Calculated properties

Ti2TcCo (space group Fm-3m) | r²SCAN | ΔHf -0.5 eV atom⁻¹
Fe2Pd5 intermetallic (space group I4/mmm, no. 139) | r²SCAN | ΔHf -0.1 eV atom⁻¹
Li2Mg3Si2 (space group R3m) | r2SCANh | ΔHf -0.2 eV atom⁻¹
Zn2Cd2TeSe3 (space group C2, no. 5) | r2SCAN+rVV10 | ΔHf -0.7 eV atom⁻¹
palladium platinum antimonide (PdPt4Sb2) (space group I4/mcm, no. 140) | r2SCAN+rVV10 | ΔHf -0.1 eV atom⁻¹
SrNaBP2O8 (space group Cc, no. 9) | r²SCAN | ΔHf -2.7 eV atom⁻¹
CeNiGa intermetallic (space group P-62m, no. 189) | r²SCAN | ΔHf -0.6 eV atom⁻¹
PtVO4 (space group I41md) | r²SCAN | ΔHf -1.7 eV atom⁻¹
Ba5Cr5O14 (space group P-3m1) | r²SCAN | ΔHf -2.7 eV atom⁻¹
α-wolfram | r²SCAN | ΔHf 0.0 eV atom⁻¹
InSbTe2 (space group R-3m, no. 166) | r2SCAN+rVV10 | ΔHf -0.2 eV atom⁻¹
Mg14AgIn intermetallic (space group P4/mmm, no. 123) | r²SCAN | ΔHf 0.0 eV atom⁻¹
Ca2V2O7 (calcium pyrovanadate) (space group P-1, no. 2) | r2SCAN+rVV10 | ΔHf -3.1 eV atom⁻¹; vs expt.: formation enthalpy = -3088.6 kJ/mol, or -2.9101 eV/atom (298 K)
CdI2-type zirconium(IV) telluride | r2SCAN+rVV10 | ΔHf -1.1 eV atom⁻¹; vs expt.: formation enthalpy = -1.016 eV/atom (powder, 298.15 K, fluorine combustion calorimetry)
hexagonal yttrium indate (space group P63cm, no. 185) | r²SCAN | ΔHf -2.9 eV atom⁻¹
HfTi2N3 (space group P-3m1) | r²SCAN | ΔHf -1.9 eV atom⁻¹
cadmium zinc selenide (CdZn3Se4) (space group I-42m, no. 121) | r2SCAN+rVV10 | ΔHf -0.8 eV atom⁻¹
AlSe (aluminium monoselenide) (space group R3m, no. 160) | r²SCAN | ΔHf -0.8 eV atom⁻¹
NaBaBO3 (space group C2/m) | rev-vdW-DF2 | ΔHf -2.7 eV atom⁻¹
scandium titanium silicide (Sc2Ti3Si4) (space group P21/c, no. 14) | r²SCAN | ΔHf -0.9 eV atom⁻¹
MgPd5Te (space group P4/mmm) | r²SCAN | ΔHf -0.5 eV atom⁻¹
Er6C3Te2 (space group P-3m1) | r²SCAN | ΔHf -0.9 eV atom⁻¹
ScHf2Sn intermetallic (space group Cmcm, no. 63) | r²SCAN | ΔHf -0.3 eV atom⁻¹
Fe3Zn10 intermetallic (space group Fmm2, no. 42) | r²SCAN | ΔHf 0.0 eV atom⁻¹